DFT results

NdTaO4 in P2 by r²SCAN => volume 13.9 Å3/atom [observed: NdTaO4 (C2/c): volume 13.12 Å³/atom (diffraction)]
KGaF4 in Pnma, orthorhombic by r²SCAN => volume 14.5 Å3/atom [observed: volume 14.56 Å³/atom (diffraction)]